Simulation summary

Within r2SCAN, TaNb3As2N2 [Cm] (at 4.5 GPa) is found to have a d_max from N to its first coordination shell of 2.353 angstrom and a dilatation ΔV/V of -1.903 %.
CsNaMnH6 [F-43m] was studied in PBEsol, where its volume per atom equals 16 Å3/atom.
sphalerite (ZnS) was studied in r2SCAN, where its relative energy vs. the wurtzite polymorph equals -2.54 meV/atom.
Within PBEsol, TlRbSn2O3 [R-3m] (at the lattice parameters of CsRbSn2O3) is found to have a median optical transition energy of 3.477 eV.
Pt3Au [Cmmm] was studied in HSE06, where its computed band gap Eg equals 0.0 eV.
Within BEEF-vdW, Nb2Pt3 [I4/mmm] is found to have a volume per atom of 16 Å3/atom.
NiSi [Pmmn] (+2.4% shear, axes [100] and [001]) was studied in OFR2, where its computed band gap Eg equals 0.0 eV. Measurements on unstrained NiSi (Pnma) find a band gap of 0 eV (a metal, no gap).
Within PBEsol+D3(BJ), Cu7Ag2 [P-31m] is found to have a N(E) within ~0.2 eV of EF of 0.254 states/eV per atom.
fct CoPt (-0.75% isotropic strain within the (001) plane) was studied in HSE03, where its computed band gap Eg equals 0.0 eV. In the lab, unstrained CoPt (phase not stated) shows a band gap of 0 eV (metallic, no gap).
Zn3STe2 [P3m1] was studied in GLLB-SC, where its computed min. direct gap equals 0.797 eV.
ScBr2I [P6_3/mmc] was studied in PBEsol, where its formation enthalpy equals -1.3 eV atom⁻¹.
MgPt2Ni [P4/mmm] (spins alternating (100) planes) was studied in PBEsol (remark: doubtful), where its maximum atom-resolved spin moment equals 0.494 Bohr magnetons.
Within r2SCAN, V3Rh [Pm-3n] is found to have a formation enthalpy of -0.4 eV atom⁻¹.
Fe2Pt5Zn [I4/mmm] (spins alternating (001) planes) was studied in PBEsol, where its N(E) within ~0.4 eV of EF equals 0.762 states/eV per atom, its maximum atom-resolved spin moment equals 2.896 Bohr magnetons and its total energy with respect to the ferromagnetically initialised solution equals -8.16 meV per Fe atom.
GaB3NPAs2 [Cm] was studied in PBEsol, where its computed band gap Eg equals 0.3 eV.
Within r2SCAN, Ge7C [Pmm2] is found to have a N(E) within ~0.2 eV of EF of 0.049 states/eV per atom.
Sn3C2Si3 [P3m1] was studied in PBEsol, where its computed band gap Eg equals 0.0 eV.
Mo3W3Sn2 [R-3] was studied in SevenNet-l3i5 (machine-learned potential), where its formation enthalpy equals 0.2 eV atom⁻¹.
Within MACE-MPA-0 (machine-learned potential), Ti4MoGa [P4/mcc] is found to have a formation enthalpy of 0.0 eV atom⁻¹.
Within mTASK, ScGaBr6 [Fm-3m] is found to have an electron band mass of 0.43 mₑ.
Mn3Pt2Fe3 [R-3m] was studied in r2SCAN (remark: not the ground state), where its formation enthalpy equals -0.2 eV atom⁻¹.
Within SevenNet-0 (machine-learned potential), Lu3InO6 [R-3] is found to have a C44 of 58.14 GPa, a Poisson's ratio (Voigt–Reuss–Hill average) of 0.321, a longitudinal wave velocity of the polycrystalline aggregate of 5.084 km s⁻¹, an isotropic aggregate VS of 2.613 km s⁻¹ and an elastic-constant Debye temperature TD of 362.4 K.
Ti2CrRh [P4/mmm] was studied in LDA (VWN), where its N(E) within ~0.2 eV of EF equals 0.782 states/eV per atom and its average vF equals 3.127 10⁵ m/s.
Within r2SCAN, TiTa2Mo4 [C2/m] is found to have a formation enthalpy of -0.1 eV atom⁻¹.
Within LDA, Cd7ZnSeTe7 [R3m] is found to have a computed band gap Eg of 0.3 eV.
MgCu7S5Se3 [P3m1] was studied in SOGGA, where its N(E) within ~0.4 eV of EF equals 0.723 states/eV per atom.
VSe2 [P-3m1] (ferromagnetic (0001) sheets with alternating magnetization) was studied in AM05+SOC (remark: doubtful), where its net spin moment equals 0.0 μ_B/atom.
Within r2SCAN+D3(BJ), C10Br8N2 [P2_1/c] (P = 2 GPa) is found to have a computed band gap Eg of 2.4 eV.
Within r2SCAN, MoRu5 [Cmmm] (P = 1.5 GPa) is found to have a N(E) within ~0.2 eV of EF of 1.062 states/eV per atom.
La2CuO4 [Cmce] ([010] axis strained uniaxially by -1.5%) was studied in PET-MAD-S 1.6 (machine-learned potential), where its volume per atom equals 13 Å3/atom. Experiment gives unstrained La2CuO4 (Cmce) a volume of 13.63 Å³/atom (diffraction).
Within r2SCAN, In3Y4BN8 [P3m1] (P = 10 GPa) is found to have a hole effective mass mh* harmonically averaged over directions of 4.471 mₑ.
stibnite Sb2S3 ([001] axis strained uniaxially by -0.75%) was studied in LDA, where its computed min. direct gap equals 1.280 eV. Experiment gives unstrained Sb2S3 (Pnma) a smallest direct gap of 1.72 eV (single crystal, optical absorption).